TiHfCN [P4/mmm]
functional: PBE
energy of formation: -1.33 eV/atom

monoclinic Al3 B5 N8 [Cm], +1% axial strain in the [100] direction
functional: PBEsol
energy relative to the unstrained cell: 1.146 meV/atom
uniaxial stress, positive in tension: 4.957 GPa

rhombohedral C1 Si1 Ta1 Zr1 [R3m]
functional: PBEsol
density of states within about 0.2 eV of the Fermi level: 0.616 states/eV per atom
mean Fermi velocity: 4.211 10⁵ m/s

orthorhombic Co1 Ni1 Pt2 [Pmmm]
functional: EAM (force field)
shear modulus (Hill average): 60.92 GPa
Young's modulus (Hill average): 167.6 GPa
Poisson's ratio (Hill average): 0.375
longitudinal speed of sound in a polycrystal: 4.294 km/s
transverse speed of sound in a polycrystal: 1.920 km/s
elastic Debye temperature: 276.0 K

hexagonal dinickel germanide [P63/mmc]
functional: PBEsol
density: 9.203 g/cm³
mean distance to the nearest neighbour: 2.365 Å
lattice constant a: 3.975 Å
lattice constant c: 5.011 Å
mean distance from the Ni site to its first shell of neighbours: 2.545 Å
lab value: a = 3.95, c = 5.04 Å (NiAs type)

monoclinic Ge1 Ir2 Pt2 Si3 [Pm], biaxially strained by -1% in the (001) plane
functional: r²SCAN
lattice constant a: 5.440 Å
lattice constant b: 3.538 Å
lattice constant c: 6.169 Å
density: 13.03 g/cm³
mean distance to the nearest neighbour: 2.409 Å
shortest distance from Ir to its first shell of neighbours: 2.389 Å

NbSiC2 [P3m1]
functional: PBEsol
energy of formation: 0.07 eV/atom

trigonal C4 Nb1 Ta3 [P3m1], cell parameters taken from Ta3NbN4
functional: r²SCAN
mean distance to the nearest neighbour: 2.042 Å
mean distance from the C site to its 4 nearest neighbours: 2.058 Å

h-boron nitride, biaxially strained by -2% in the (0001) plane
functional: GFN1-xTB (tight binding)
lowest optical phonon at the zone centre (negative if imaginary): 17.28 cm⁻¹

orthorhombic Mo3 Re1 S8 [Pmm2], +1.5% axial strain along [010] at fixed cross-section
functional: PBE+D3(BJ)
calculated band gap: 0.00 eV

tetragonal Hf3 N8 Ti5 [P4mm]
functional: SevenNet-l3i5 (machine-learned potential)
elastic Debye temperature: 573.0 K

hexagonal lanthanum oxysulfide [P-3m1], biaxially strained by +0.75% in the (0001) plane
functional: MACE-MPA-0 (machine-learned potential)
volume: 20.1 Å³/atom
lab value: unstrained La2O2S (P-3m1): volume = 19.70 Å³/atom (diffraction)

tetragonal Ag1 Hf2 [I4/mmm], biaxially strained by +1.5% in the (001) plane
functional: PBEsol
lowest optical phonon at the zone centre (negative if imaginary): 109.7 cm⁻¹

Rh [Fm-3m]
functional: LDA
volume: 13.3 Å³/atom
lab value: volume = 13.75 Å³/atom (diffraction)

tetragonal Na3 Nb1 O8 [I-42m]
functional: PW91
remark: doubtful
hole mass (harmonic mean over directions): 6.088 m_e

Si2N2O [Cmc21], -2.4% biaxial strain in the (001) plane
functional: GW (G₀W₀@PBEsol)
calculated smallest direct gap: 7.502 eV

orthorhombic Hf2 Ta1 Y1 [Pmm2], -2.4% equibiaxial strain in (001), other strain components zero
functional: LDA
density of states within about 0.2 eV of the Fermi level: 1.040 states/eV per atom

GeBi3SbSe7 [P3m1]
functional: PBE0@PBE
remark: doubtful: the step to a band edge, which was taken from another method's bands, may not hold here
calculated smallest direct gap: 0.896 eV

RhAgCd2 [Fm-3m]
functional: PBE
volume: 17.9 Å³/atom

rhombohedral Ag1 Ni1 [R-3m], cell parameters taken from NiCu
functional: PBEsol
mean distance to the nearest neighbour: 2.477 Å
mean distance from the Ag site to its 12 nearest neighbours: 2.483 Å

rhombohedral Si7 Sn1 [R3]
functional: PBE
density: 3.292 g/cm³
mean distance to the nearest neighbour: 2.388 Å
lattice constant a: 9.735 Å
lattice constant c: 5.814 Å
mean distance from the Sn site to its 4 nearest neighbours: 2.629 Å

TbAs [Fm-3m], +1% uniaxial strain along [110], other dimensions held
functional: r²SCAN
net moment: 3.00 μB/atom

cubic mercury telluride [F-43m], -0.8% axial strain in the [110] direction
functional: PBE
density: 7.412 g/cm³
mean distance to the nearest neighbour: 2.878 Å
shortest distance from Te to its first shell of neighbours: 2.878 Å
longest distance from Te to its first shell of neighbours: 2.881 Å
mean transverse strain: 0.267 %
lab value: unstrained HgTe (zincblende, F-43m): density = 8.1 g/cm³ (300 K)

FeSi-type OsSi [P213], -1% biaxial strain in the (111) plane
functional: PBEsol
energy relative to the unstrained cell: 4.426 meV/atom
mean in-plane stress, positive in tension: -5.149 GPa